Simulation summary

crystal  space group  system  theory  remark  result  measured
SnSi$_{3}$CGe$_{3}$  Cm, #8  -  PET-MAD-S 1.6 (machine-learned potential)  -  lowest Γ-point phonon frequency excluding acoustic modes (imaginary reported as negative) 85.70 cm-1  -
AgCrSSe  R3m, #160  -  revPBE  -  magnetic moment per atom 0.8 μ_B/atom  -
BiAsSe$_{4}$  Cm, #8  -  PET-OMat-S (machine-learned potential)  -  lowest Γ-point phonon frequency excluding acoustic modes (imaginary reported as negative) 31.49 cm-1  -
ordered GeS$_{0.25}$Se$_{0.25}$Te$_{0.5}$  -  isolated sheet, biaxial in-plane strain ε = +3%  DFT-LDA  -  conduction band minimum below the vacuum level 4.1 eV  -
hexagonal GST-147  P$\bar{3}$m1, #164  -  rVV10  -  mean atomic volume 33 A^3/atom  -
ordered Ga$_{0.2}$Al$_{0.8}$Sb  R3m, #160  -  PET-OMat-S (machine-learned potential)  -  second-order elastic constant C$_{44}$ 25.04 GPa; Poisson's ratio from the Hill-averaged bulk and shear moduli 0.257; theoretical Vickers hardness (H$_{v}$, empirical model) 4.242 GPa; longitudinal wave speed c$_{L}$ in a polycrystal 4.456 km/s; S-wave velocity of the polycrystalline material 2.549 km/s; Debye temperature Θ$_{D}$ from the average sound velocity 270.8 K  -
phosphorus triiodide (PI$_{3}$)  R$\bar{3}$, #148  -  r2SCAN+D3(BJ)  -  theoretical density 4.316 g/cm3; mean distance to the closest neighbouring atom 2.490 Å; length of lattice vector a 7.113 Å; c-axis length 21.68 Å; mean distance d$_{avg}$ of the 6 nearest atoms from the P site 3.027 Å  PI3 (hexagonal, P63): density 4.18 g/cm³ (X-ray density)
Sn2GeSi  P-4m2  at 6 GPa  PET-MAD-S 1.6 (machine-learned potential)  -  mean atomic volume 26 A^3/atom  -
ordered Sn$_{0.25}$Ge$_{0.25}$Si$_{0.5}$O$_{2}$  Imm2, #44  +2% (010) biaxial strain, out-of-plane dimension fixed  BLYP  -  reciprocal of the direction-averaged inverse hole effective mass 1.387 m_e  -
ordered ZnS$_{0.5}$Se$_{0.5}$  R3m, #160  -  GGA-PBEsol  -  lowest Γ-point phonon frequency excluding acoustic modes (imaginary reported as negative) 60.71 cm-1; direction-averaged optical dielectric constant 6.745  -
ordered Ta$_{0.5}$Nb$_{0.5}$N  P$\bar{6}$, #174  -  optB88-vdW  doubtful  average DOS within approximately ±0.4 eV of the Fermi level 0.132 states/eV per atom  -
Al2Zr2O7  C2/m  at 12 GPa  GGA-PBEsol  -  calculated E$_{g}$ 3.4 eV  -
Mn6InGaC2  P4/mmm  -  MACE-MPA-0 (machine-learned potential)  -  formation enthalpy -0.1 eV/atom  -
silver tetrafluoroaurate (AgAuF$_{4}$)  I4/mcm, #140  -  PBE+D3(BJ)  -  reciprocal of the direction-averaged inverse hole effective mass 3.059 m_e  -
lithium aluminum selenide  R3m, #160  -  PBE+D3(BJ)  -  conduction-band effective mass 0.18 m_e  -
ordered Si$_{0.5}$Ge$_{0.5}$  R$\bar{3}$m, #166  biaxially strained by +1.5% in the (0001) plane  GGA-PBEsol  doubtful: the gap is so narrow that the bands may be inverted  reciprocal of the direction-averaged inverse hole effective mass 0.087 m_e  -
VReSe$_{2}$S$_{2}$  -  isolated sheet, -1% in-plane uniaxial strain perpendicular to the shortest lattice vector  r2SCAN meta-GGA  doubtful  conduction band minimum below the vacuum level 4.4 eV  -
InGa$_{5}$As$_{6}$  P3m1, #156  under uniaxial strain of -3% in the [0001] direction  GGA-PBEsol  doubtful: the gap is so narrow that the bands may be crossed or inverted  calculated E$_{g}$ (direct) 0.052 eV  -
ordered PbZr$_{0.5}$Ti$_{0.5}$O$_{3}$  Fm$\bar{3}$m, #225  -  PBE+U  -  conduction-band effective mass 0.27 m_e  -
KLaHf$_{2}$O$_{6}$  P4/mmm, #123  -  GGA-PBE  -  second-order elastic constant C$_{33}$ 339.4 GPa; second-order elastic constant C$_{44}$ 73.80 GPa; Poisson's ratio from the Hill-averaged bulk and shear moduli 0.265; longitudinal wave speed c$_{L}$ in a polycrystal 6.170 km/s; S-wave velocity of the polycrystalline material 3.490 km/s; Debye temperature Θ$_{D}$ from the average sound velocity 477.9 K  -
ordered WGe$_{0.2}$Si$_{1.8}$  Fmm2, #42  -3% (001) biaxial strain, out-of-plane dimension fixed  GGA-PBE  -  mean distance to the closest neighbouring atom 2.568 Å; smallest first-neighbour distance of silicon 2.556 Å; longest Si bond length in the first coordination shell 2.663 Å  -
HfTaN$_{2}$  P4/mmm, #123  using the HfWN$_{2}$ cell parameters  GGA-PBE  -  average DOS within approximately ±0.2 eV of the Fermi level 0.386 states/eV per atom; avg. Fermi velocity v$_{F}$ 9.353 10⁵ m/s  -
HfWC2  P4/mmm  on the lattice of HfNbC2  MACE-MPA-0 (machine-learned potential)  -  G$_{H}$ 176.8 GPa; E$_{VRH}$ 432.8 GPa; second-order elastic constant C$_{11}$ 513.9 GPa; second-order elastic constant C$_{12}$ 166.0 GPa; second-order elastic constant C$_{13}$ 122.2 GPa; second-order elastic constant C$_{33}$ 504.2 GPa  -
rhodium aluminide (RhAl)  Pm$\bar{3}$m, #221  using the RhIn cell parameters  GGA-PBEsol  -  mean distance to the closest neighbouring atom 2.763 Å; mean distance d$_{avg}$ of the 8 nearest atoms from the Al site 2.763 Å  -
SnMoSe3Te  -  sheet  GGA-PBEsol  doubtful  workfunction 5.2 eV  -
SrCa$_{2}$F$_{6}$  I4/mmm, #139  biaxially strained by +1% in the (001) plane  r2SCAN+D3(BJ)  -  reciprocal of the direction-averaged inverse hole effective mass 2.094 m_e; strain energy E$_{s}$ 1.500 meV per atom; average in-plane stress (tensile positive) 1.679 GPa  -
Na2La2Ti3O10  I4/mmm  at 2 GPa  GGA-PBEsol  -  mean atomic volume 12 A^3/atom  Na2La2Ti3O10 (I4/mmm) at ambient pressure: volume 12.36 Å³/atom (diffraction)
ordered Mg$_{0.5}$Cd$_{0.25}$Zn$_{0.25}$O  P4/mmm, #123  under uniaxial strain of +2% in the [110] direction  DFT-LDA  -  mean atomic volume 10 A^3/atom  -
BiSb$_{5}$Se$_{9}$  -  isolated sheet, +0.8% in-plane uniaxial strain perpendicular to the shortest lattice vector  LAK  -  ionisation energy 5.5 eV  -
ordered AlAs$_{0.5}$Sb$_{0.5}$  P4/mmm, #123  -  r2SCAN meta-GGA  -  average DOS within approximately ±0.2 eV of the Fermi level 0.499 states/eV per atom  -
Ta$_{3}$CN$_{2}$  Amm2, #38  under uniaxial strain of +0.8% in the [100] direction  PET-OMat-S (machine-learned potential)  -  mean atomic volume 12 A^3/atom  -
Ta2AsP  Imm2  +0.8% biaxial strain in the (100) plane  MACE-MPA-0 (machine-learned potential)  -  mean atomic volume 17 A^3/atom  -